DFT results

Compound & Space group & System & Theory & Remark & Result & expt. \\
\hline
TiPt7 & I4/mmm & +1% biaxial strain in the (001) plane, other dimensions held & r²SCAN & - & mean nearest-neighbour distance 2.757 angstrom; shortest Ti nearest-neighbour distance 2.742 angstrom; maximum first-shell Ti–neighbour separation r_max 2.809 angstrom & - \\
Sn6Pd & P4/mmm & - & HSE12s+SOC & - & V/N 25 Å3/atom & - \\
Al5Co2Ti & P2/m & - & HSE12s & - & V/N 14 Å3/atom & - \\
Sr2AsI & R-3m & - & PET-OMat-S (machine-learned potential) & - & E_f -1.5 eV/atom & - \\
Sn5Co2Y4 & C2/m & - & SevenNet-0 (machine-learned potential) & - & V/N 24 Å3/atom & - \\
Sn4Pd2Ag & R-3m & in the unit cell of AgCu2Sn4 & LDA & doubtful & density of states within about 0.2 eV of the Fermi energy 0.329 states/eV per atom & - \\
SrAt2 & P-3m1 & - & HSE06+D3 & - & elastic tensor component C33 10.28 GPa; elastic tensor component C44 3.08 GPa; Poisson's ratio from the Hill-averaged bulk and shear moduli 0.273 & - \\
TiTaSe4 & P2/m & - & r²SCAN+D3(BJ) & - & V/N 22 Å3/atom & - \\
K2TeO4 & I4/mmm & - & SevenNet-0 (machine-learned potential) & - & elastic tensor component C44 22.17 GPa; Poisson's ratio from the Hill-averaged bulk and shear moduli 0.241; polycrystalline longitudinal sound velocity 5.315 km/s; speed of sound (shear waves, polycrystal) 3.106 km/s; Debye temperature from elastic constants 410.0 K & - \\
1T-NbSe2 & P-3m1 & - & r²SCAN+rVV10 & - & V/N 22 Å3/atom & NbSe2 (P-6m2): volume = 22.24 Å³/atom (diffraction) \\
TiSnO3 & I4/m & - & GGA-PBEsol & - & theoretical lowest direct bandgap 1.109 eV & - \\
CuIr2Zr3 & P4/mmm & in the unit cell of Zr3Co2Cu & MS0 & - & density of states within about 0.2 eV of the Fermi energy 0.698 states/eV per atom & - \\
VO2 & Fm-3m & - & vdW-DF2 & - & elastic tensor component C12 93.03 GPa; elastic tensor component C44 53.71 GPa; max. atomic spin moment ms 1.104 μ_B; Poisson's ratio from the Hill-averaged bulk and shear moduli 0.319; polycrystalline longitudinal sound velocity 8.636 km/s; speed of sound (shear waves, polycrystal) 4.457 km/s & - \\
As4SO7 & P-1 & - & r²SCAN+D3(BJ) & - & E_f -1.1 eV/atom & - \\
In7P2As3Sb2 & R3m & +1.5% [0001] uniaxial strain & r²SCAN & - & a 4.353 angstrom; unit cell dimension c 76.23 angstrom; theoretical density 5.312 g/cc; mean nearest-neighbour distance 2.649 angstrom; shortest Sb nearest-neighbour distance 2.761 angstrom; maximum first-shell Sb–neighbour separation r_max 2.857 angstrom & - \\
Co7Mo2Nb4 & R3m & - & MACE-MPA-0 (machine-learned potential) & - & bulk modulus 208 GPa & - \\